Simulation summary

formula; symmetry; system; experiment; method; theoretical band-gap energy [eV]
Sc2YN3; I4/mmm; -; -; DFT-LDA; 0.00
Bi3SbSeTe5; Cm; (010) face, 8.6 Å thick layer; -; optB88-vdW; 0.62
SnTi2S3Se3; -; atomically thin sheet; -; DFT (PBEsol); 0.00
Al3NPAs; Imm2; -; -; LAK; 1.11
MgCdSe2; Pmn21; (110) surface, 7.6 Å film; -; r2SCAN meta-GGA; 1.39
cubic double perovskite barium magnesium tungstate; -; -; -; GW (G0W0@PBE); 4.35
beta-HgS; F-43m; (110) surface, 16.6 Å film; HgS (F-43m): optical gap = 0.54 eV (film, absorption edge from transmission and reflection); HSE06 hybrid DFT; 1.07
rutile hafnium dioxide; -; (100) face, 12.1 Å thick layer; bulk HfO2 (amorphous): band gap = 5.7 eV (electron energy loss spectroscopy); HSE06@PBE; 5.87